First-principles data

We ran r2SCAN+rVV10 on Sc2Te2Se (R-3m) and found that its computed E_gap is 0.44 eV.

When HgGa2Te2 (P-3m1) is calculated with HSE06 hybrid DFT, the computed E_gap is 0.27 eV.

When LuBi3O6 (P2_1/c) is calculated with r2SCAN meta-GGA, the computed E_gap is 2.74 eV.

We ran r2SCAN meta-GGA on Be3SiO5 (P2_1) and found that its computed E_gap is 7.14 eV.

We ran HSE06 hybrid DFT on Li2GeSe3 (Cc) and found that its computed E_gap is 2.27 eV.

When Cd2Ge2AsP3 (Pc) is calculated with HSE06 hybrid DFT, the computed E_gap is 1.52 eV.

When VRu3C (Pm-3m) is calculated with HSE06 hybrid DFT, the computed E_gap is 0.00 eV.

When ordered Sn0.5Si0.5O2 (Cmcm) is calculated with r2SCAN meta-GGA, the computed E_gap is 2.56 eV.

When Er11Ga2Si10 (Immm) is calculated with r2SCAN+rVV10 (remark: 4f levels left out), the computed E_gap is 0.00 eV.

When TaSbO4 (P2_1/c) is calculated with HSE06 hybrid DFT, the computed E_gap is 4.27 eV. In the lab, TaSbO4 (Pna21) shows a band gap of 3.7 eV (powder, diffuse reflectance).

We ran DD-r2SCANH with spin-orbit coupling on InGa2P3 (P3m1) and found that its computed E_gap is 1.95 eV.

When TlAcO3 (P2_1/m) is calculated with HSE06 hybrid DFT, the computed E_gap is 2.42 eV.

When Te5Se (P2/c) is calculated with HSE06 hybrid DFT, the computed E_gap is 1.13 eV.

We ran HSE06 hybrid DFT on Ge2SeS (P21/m) and found that its computed E_gap is 0.44 eV. Measurements on Ge2SeS (alloy, Pnma) find a band gap of 1.28 eV (optical absorption).

We ran HSE06 hybrid DFT on MgNi3O6 (Cmmm) and found that its computed E_gap is 1.10 eV.

When ZrW2N4 (P-31m) is calculated with HSE06 hybrid DFT, the computed E_gap is 0.00 eV.

We ran HSE06 hybrid DFT on BaDyAuSe3 (Cmcm) (remark: 4f levels left out) and found that its computed E_gap is 1.90 eV.

We ran HSE06 hybrid DFT on K2(NO3)(N3) (Pca2_1) and found that its computed E_gap is 3.26 eV.

We ran HSE06 hybrid DFT on Sr2MnWO6 (P21/c) and found that its computed E_gap is 2.92 eV.

We ran HSE06 hybrid DFT on Hg2Hf7O16 (R-3) and found that its computed E_gap is 3.18 eV.

When chalcopyrite cadmium silicon phosphide is calculated with DD-RSH-CAM with spin-orbit coupling, the computed E_gap is 2.05 eV. Experimentally, it has a band gap of 2.2 eV (chalcopyrite, 298 K).

When BeZn3Al4Sb4Te4 (Pm) is calculated with r2SCAN+rVV10, the computed E_gap is 1.74 eV.

We ran r2SCAN meta-GGA on Ca5Sm2Rh (C2/m) (remark: 4f levels left out) and found that its computed E_gap is 0.00 eV.

When LiGeS (P-3m1) is calculated with HSE06 hybrid DFT, the computed E_gap is 0.41 eV.

When β-NaFeO2-type cadmium germanium nitride is calculated with r2SCANh, the computed E_gap is 2.18 eV.

When V4S7 (P-3) is calculated with HSE06 hybrid DFT, the computed E_gap is 0.69 eV.

When KNaMg2H2F4 (Immm) is calculated with HSE06 hybrid DFT, the computed E_gap is 6.90 eV.

When Pa2Si2O9 (Pmmn) is calculated with HSE06 hybrid DFT, the computed E_gap is 5.10 eV.

When Ca6BiSbN2 (Fm-3m) is calculated with HSE06 hybrid DFT, the computed E_gap is 1.06 eV.

When K4MgBi2 (R-3m) is calculated with evGW0, the computed E_gap is 1.33 eV.

We ran HSE06 hybrid DFT on Na2BaW2O8 (R-3) and found that its computed E_gap is 6.66 eV.

We ran evGW0 on AgHgBeInTe4 (I-4) and found that its computed E_gap is 1.17 eV.